Calculated properties

Crystal, measured, Method, Result
orthorhombic ruthenium sesquisilicide, -, rVV10, formation energy -0.48 eV/atom
B1 yttrium mononitride, volume 14.50 Å³/atom (diffraction), r2SCAN+rVV10, volume 14.6 Å³/atom